First-principles data

At the DFT-LDA level, Ca₂IrGaN (P4/mmm) shows an energy of formation of -0.73 eV/atom.
At the r2SCAN meta-GGA level, Pd₄Ga (Cmmm) shows a lowest optical phonon at the zone centre (negative if imaginary) of 104.5 cm⁻¹.
At the DFT-LDA level, LiIBr2 (R-3m) shows a calculated smallest direct gap of 0.432 eV.
According to PET-OMAD-S (machine-learned potential), Cu₂CdSnSSe₃ (Cm) has a bulk modulus of 62 GPa.
At the r2SCAN meta-GGA level, Ga₂SeTe₂ (Imm2) (+3% biaxial strain in the (001) plane, other dimensions held) (remark: without LO-TO splitting) shows a top optical phonon of 255 cm-1.
At the MACE-MPA-0 (machine-learned potential) level, CrC₂ (P6/mmm) (remark: not the ground state) shows an energy of formation of 0.85 eV/atom.
At the optB88-vdW level, Y₆Sb₃AsSe₂ (C2) shows a density of states within about 0.4 eV of the Fermi level of 0.326 states/eV per atom.
According to HSE06 hybrid DFT, HfTiPd (P4/nmm) (on the lattice of HfTiCu) has a calculated band gap of 0.00 eV.
At the HISS level, SrBi₂O₄ (C2/m) (on the lattice of CaBi2O4) shows a calculated band gap of 3.12 eV.
According to DFT-LDA, AuAg₂Sn (P3m1) (remark: doubtful: it includes the strain energy of another functional's geometry) has an energy of formation of 0.08 eV/atom.
At the r2SCAN meta-GGA level, Nb8Sn (Fmmm) shows a density of 8.649 g/cm³, a mean distance to the nearest neighbour of 2.838 Å, a lattice constant a of 4.689 Å, a lattice constant b of 9.916 Å, a lattice constant c of 14.24 Å and a mean distance from the Sn site to its 14 nearest neighbours of 3.071 Å.
According to PET-OMat-S (machine-learned potential), LaCu₂Ga₃ (P6/mmm) (+1.6% biaxial strain in the (10-10) plane, other dimensions held) has a lowest optical phonon at the zone centre (negative if imaginary) of 65.96 cm⁻¹.
According to HSE06 hybrid DFT, ordered Sn₀.₅Ge₀.₅ (Imm2) has a volume of 28.8 Å³/atom.
According to HISS, Ni2Al (Cmc21) (at 10 GPa) has a volume of 10.9 Å³/atom.
At the r2SCAN meta-GGA level, ZnAlBO₄ (I4̄) (+1.6% biaxial strain in the (001) plane) shows a lattice constant a of 4.570 Å, a lattice constant c of 6.848 Å, a density of 3.882 g/cm³, a mean distance to the nearest neighbour of 1.594 Å, a shortest distance from Al to its first shell of neighbours of 1.775 Å and a longest distance from Al to its first shell of neighbours of 1.775 Å.
According to TASK, RbBa₂TaO₅ (Immm) (+1.6% biaxial strain in the (010) plane, other dimensions held) has a calculated smallest direct gap of 4.517 eV.
According to HSE06 hybrid DFT, Ti₆Nb₄CoPd (I4/mmm) (+1% biaxial strain in the (110) plane) has a volume of 16.2 Å³/atom.
At the r2SCAN meta-GGA level, SnGe3C2 (P3m1) (+0.8% biaxial strain in the (0001) plane) shows a volume of 17.2 Å³/atom.
At the PET-OMat-S (machine-learned potential) level, wurtzite CdS (P63mc) (-1.5% uniaxial strain along [1-100]) shows a volume of 26.1 Å³/atom. Experimentally, unstrained CdS (P63mc) has a volume of 25.12 Å³/atom (diffraction).
According to DD-r²SCANH, Ga₂Al₂AsSb₃ (Cm) has a calculated smallest direct gap of 1.142 eV.
At the DFT (PBEsol) level, RhB (P6̄m2) shows a volume of 10.2 Å³/atom.
At the DFT (PBEsol) level, BiInS₃ (P2₁/m) (+1.6% biaxial strain in the (010) plane) (remark: without LO-TO splitting) shows a top optical phonon of 283 cm-1.
At the DFT (PBEsol) level, Nb₂MoPt (Fm3̄m) shows a bulk modulus of 238 GPa.
According to HISS, TaZnGaMg (I4̄m2) has a calculated band gap of 0.00 eV.